DFT results

1. palmierite-type Ba3Nb2O8, (0001) plane strained biaxially by +0.5%: HSE06 calculated min. direct gap 6.219 eV
2. C6H5NO2 [P-1], at 1 GPa: M06-SX calculated min. direct gap 4.793 eV
3. ordered Sn0.75Ge0.25O2 [C222]: DD-RSH-CAM calculated min. direct gap 5.006 eV
4. Te2Se [R3m], +2.4% biaxial strain in the (0001) plane, other dimensions held: GW (G0W0@r2SCAN) calculated min. direct gap 0.952 eV
5. Cs2SeS2 [Cmc21], under uniaxial strain of -3% in the [001] direction: M06-2X calculated min. direct gap 4.464 eV
6. NaAgSe [Cmme]: HSE06 calculated min. direct gap 3.358 eV
7. Sn2Ta2O7 [C2/m]: PBEsol calculated min. direct gap 1.852 eV
8. NaInGa4Se8 [P-42m]: HSE06 calculated min. direct gap 1.863 eV
9. In6S4Se2Te3 [Cm]: HSE06+D3(BJ) calculated min. direct gap 0.521 eV
10. C4H8N2O2Se [P-1], +1.5% uniaxial strain along [010]: r2SCAN+rVV10 calculated min. direct gap 2.693 eV
11. InGaCl6 [C2]: HSE06+D3 calculated min. direct gap 5.279 eV, optical transition energy (median) 10.38 eV
12. C (carbon) [C2/m], under uniaxial strain of +1% in the [100] direction: HSE06 calculated min. direct gap 6.088 eV, directionally averaged hole effective mass (harmonic mean) 0.497 m₀; vs observed: unstrained C (diamond, Fd-3m): smallest direct gap 7.3 eV, hole mass 1.1 m_e (300 K)
13. ordered Mg0.6Zn0.3Hg0.1S0.2Te0.8 [Cm], (100) plane strained biaxially by -1%: r2SCAN calculated min. direct gap 0.888 eV
14. hafnon (hafnium silicate), (001) plane strained biaxially by +1%: HSE06 calculated min. direct gap 7.527 eV, strain energy 2.511 meV atom⁻¹, avg. in-plane stress (+ = tension) 4.040 GPa
15. Pb2P2O7 (lead pyrophosphate) [C2/m]: mTASK calculated min. direct gap 5.407 eV
16. NaAuC2 [P4/mmm], +2% (001) biaxial strain, out-of-plane dimension fixed: r2SCAN calculated min. direct gap 1.457 eV
17. Ag2SnSe3 [Cmc21]: HSE06 calculated min. direct gap 0.731 eV
18. TiSn2Se6 [R-3], cell parameters taken from TiSn2S6: HSE06+D3(BJ) (remark: doubtful) calculated min. direct gap 0.799 eV
19. Bi2Te3 (bismuth telluride) [P-3m1]: r2SCAN+D3(BJ) calculated min. direct gap 0.885 eV; vs observed: Bi2Te3 (R-3m): smallest direct gap 0.18 eV
20. CsCl-type cesium bromide, (110) plane strained biaxially by -2.4%: HSE06 calculated min. direct gap 5.573 eV, strain energy 4.180 meV atom⁻¹, avg. in-plane stress (+ = tension) -0.709 GPa; vs observed: unstrained CsBr (Pm-3m): band gap 7.3 eV
21. β-PbO [Pbcm], +0.8% uniaxial strain along [001]: CAM-B3LYP calculated min. direct gap 6.326 eV; vs observed: unstrained PbO (P4/nmm): smallest direct gap 2.84 eV (300 K, optical absorption)
22. HfSn3S7Se [R3m]: TASK calculated min. direct gap 1.590 eV
23. CsLiTeBr4Cl2 [C2], at 2 gigapascals: HSE06 calculated min. direct gap 3.336 eV
24. C30H18 [P21/c], at 6 gigapascals: rVV10 (remark: doubtful: the cell isn't fully relaxed) calculated min. direct gap 2.037 eV
25. XeC2O4F2 [C2/m], -4.5% biaxial strain in the (100) plane: HSE12 calculated min. direct gap 5.330 eV
26. MgZn6Se5Te2 [R3m], (0001) plane strained biaxially by +1.6%: SCAN calculated min. direct gap 0.745 eV
27. Hg5ZnSe5Te [P3]: mBJ calculated min. direct gap 0.323 eV
28. CaAgTeF [P4/nmm], under uniaxial strain of -1% in the [001] direction: AM05 calculated min. direct gap 1.266 eV
29. ordered Ga0.375Al0.625P0.125As0.875 [Pm], under uniaxial strain of -1.6% in the [001] direction: HSEsol calculated min. direct gap 1.744 eV
30. ordered Sc0.4In0.2Ga0.4N [R3m], at 1.5 gigapascals: vdW-DF-C09 calculated min. direct gap 1.225 eV
31. BAs (boron arsenide) [P42/mnm]: HSE06 calculated min. direct gap 1.860 eV, directionally averaged hole effective mass (harmonic mean) 0.298 m₀; vs observed: BAs (zinc blende, F-43m): smallest direct gap 4.12 eV (300 K, spectroscopic ellipsometry)
32. chalcopyrite-type zinc germanium phosphide, (110) plane strained biaxially by -1%: r2SCAN calculated min. direct gap 1.488 eV; vs observed: unstrained ZnGeP2 (chalcopyrite, I-42d): smallest direct gap 2.37 eV (298 K)